Calculated properties

According to MACE-MPA-0 (machine-learned potential), ordered Mg0.4Zn0.6O (Imm2) (+1% axial strain in the [100] direction) has an energy relative to the unstrained cell of 0.465 meV/atom and a uniaxial stress, positive in tension of 1.194 GPa.

According to GGA-PBEsol, Ba2ScSbS6 (Fm-3m) (remark: doubtful: it includes the strain energy of another functional's geometry) has a formation energy of -1.3 eV per atom.

At the GGA-PBEsol level, GeSi2N4 (Imma) shows a calculated smallest direct gap of 1.836 eV.

According to AM05, KAlSiO4 (P31c) (remark: doubtful) has a hole mass (harmonic mean over directions) of 1.915 m_e.

According to GGA-PBE, Fe5Mo3 (Im-3m) (+3.6% biaxial strain parallel to (111)) has a lattice constant a of 6.031 Å, a density of 8.607 g/cm³, a mean distance to the nearest neighbour of 2.505 Å, a shortest distance from Mo to its first shell of neighbours of 2.505 Å, a longest distance from Mo to its first shell of neighbours of 2.646 Å and a strain normal to the (111) plane of -2.545 %.

According to rev-vdW-DF2, B6N5P (R32) has a hole mass (harmonic mean over directions) of 0.482 m_e.

According to PBE0@PBE, a sheet of NbSeSBr2 has an electron affinity of 2.9 eV.

According to r2SCAN+rVV10, WTiGe2 (Pmm2) (-1.5% axial strain in the [001] direction) has a density of states within about 0.2 eV of the Fermi level of 0.391 states/eV per atom and a mean Fermi velocity of 6.321 10⁵ m/s.

According to SevenNet-l3i5 (machine-learned potential), RuCoCu2 (Fm-3m) (remark: without LO-TO splitting) has a highest zone-center phonon frequency of 254 cm⁻¹.

According to GGA-PBEsol, FeCo3PtNi3 (P-4m2) (-0.8% uniaxial strain along [001]) has a volume of 11 Å³ per atom.

At the PBE+U level, BaAl2ZrO6 (R32) shows a hole mass (harmonic mean over directions) of 1.082 m_e.

At the GGA-PBEsol level, MgZnTe2 (P-4m2) shows a formation energy of -0.6 eV per atom.

At the GFN1-xTB (tight binding) level, ordered InP0.5As0.5 (P-4m2) (pressurized to 2 GPa) shows a lowest optical phonon at the zone centre (negative if imaginary) of 13.01 cm⁻¹.

At the HSEsol level, ordered Sn0.1Ge0.1Si0.8 (R3m) shows a calculated smallest direct gap of 0.914 eV.

According to GGA-PBE, InBPAs (P-4m2) has a density of 4.959 g/cm³, a mean distance to the nearest neighbour of 2.273 Å, a lattice constant a of 3.698 Å, a lattice constant c of 11.34 Å and a mean distance from the B site to its 4 nearest neighbours of 2.145 Å.

According to LDA, ordered Ge0.5Si0.5O2 (Cmmm) (+1.6% biaxial strain parallel to (001)) has a volume of 9 Å³ per atom.

According to PET-OMAD-S+D3(BJ) (machine-learned potential), Ga2AlN3 (P3m1) (P3m1 ordered phase, 17% dissimilar pairs) has a formation energy of -1.0 eV per atom.

According to r²SCAN, SnHfSi2O8 (Imm2) (+0.8% biaxial strain parallel to (001)) has a mean electron effective mass of 0.35 electron masses.

According to GGA-PBEsol, Zn5Se2Te3 (R3m) (-2.4% biaxial strain in the (0001) plane) has a volume of 25 Å³ per atom.

According to r²SCAN, ordered ZnS0.5Te0.5 (Cm) has a mean distance from the Zn site to its 4 nearest neighbours of 2.498 Å.

At the GGA-PBE level, ordered InP0.625As0.375 (Pm) shows a formation energy of -0.2 eV per atom.

According to GGA-PBE, Rb2PtS2 (Immm) (-3.6% axial strain in the [100] direction) has a volume of 27 Å³ per atom. In the lab, unstrained Rb2PtS2 (Immm) shows a volume of 26.33 Å³/atom (diffraction).

According to r²SCAN, antiperovskite Fe3ZnC has a density of states within about 0.2 eV of the Fermi level of 0.752 states/eV per atom, a spin polarisation near the Fermi level of -58.56 % and a largest spin moment on one atom of 2.331 μB.

According to EAM (force field), TiTaCo2 (P4/mmm) has a volume of 14 Å³ per atom.

According to vdW-DF-cx, a sheet of MoSSe (+3% biaxial strain in its plane) has a calculated band gap of 1.0 eV.

At the HSE level, ordered Sc0.5In0.5N (P-3m1) shows a calculated smallest direct gap of 2.286 eV.

According to GGA-PBEsol, a sheet of In3Al2GaSe4Te2 (uniaxially strained by +0.75% along a shortest lattice vector) has a calculated band gap of 1.5 eV.

At the PET-OMat-S (machine-learned potential) level, TaNbC2 (P-6m2) shows an elastic constant C44 of 180.0 GPa.

According to HSE, HfSnTe2Se2 (C2) has a calculated band gap of 1.0 eV.

According to GGA-PBEsol, ZrTaSi4 (F222) (+1% axial strain in the [001] direction) has a longest distance from Zr to its first shell of neighbours of 3.293 Å and a mean transverse strain of -0.206 %.

At the PET-OMAD-S (machine-learned potential) level, ordered In0.25Ga0.25Al0.5N (P-42m) shows a volume of 12 Å³ per atom.

According to GGA-PBEsol, HfZrO4 (P21/m) has a lattice constant a of 5.153 Å, a lattice constant b of 3.570 Å, a lattice constant c of 7.137 Å, a density of 8.439 g/cm³, a mean distance to the nearest neighbour of 2.064 Å and a β of the conventional cell of 90.01 °.